Simulation summary

Hg7Cd24MoTe32 in P-42m | r2SCAN+rVV10 | mean atomic volume: 35 A^3/atom
AgZn2InS4 in I-4 | DD-r2SCANH with spin-orbit coupling | calculated bandgap: 2.5 eV [experiment: Ag0.5In0.5ZnS2 (alloy): optical gap 1.95 eV (solid solution of ZnS and AgInS2)]
Rb2Ca2(SO4)3 langbeinite(100) | r²SCAN | E_vac − E_VBM: 6.2 eV
Sc2OsIr in Fm-3m | GGA-PBEsol | ΔEf: -0.7 eV per atom
BiZn2VO6 in P-1, gap: HSE06, wavelength: 589, thickness: 500 | r2SCAN with spin-orbit coupling, by independent particles and with the shift to HSE06's gap | polarization anisotropy of the absorption onset with spin-orbit coupling: 0.05 eV | α at 589 nm with spin–orbit interaction: 0 per μm | upper limit of solar power conversion efficiency (PCE) for a 500 nm film with SOC included: 0.0 % | ε∞ (IPA+SOC): 4.61 | Vd (with SOC): 21.2
HfSe(21-30) in P-6m2 | r2SCAN+rVV10 | surface energy: 1.9 J m-2
Sr8Ca15CrSb16 in Cm | HSEsol | calculated bandgap: 0.7 eV
spinel CuRh2S4 in Fd-3m | r²SCAN | mean atomic volume: 17 A^3/atom [experiment: volume 16.76 Å³/atom (diffraction)]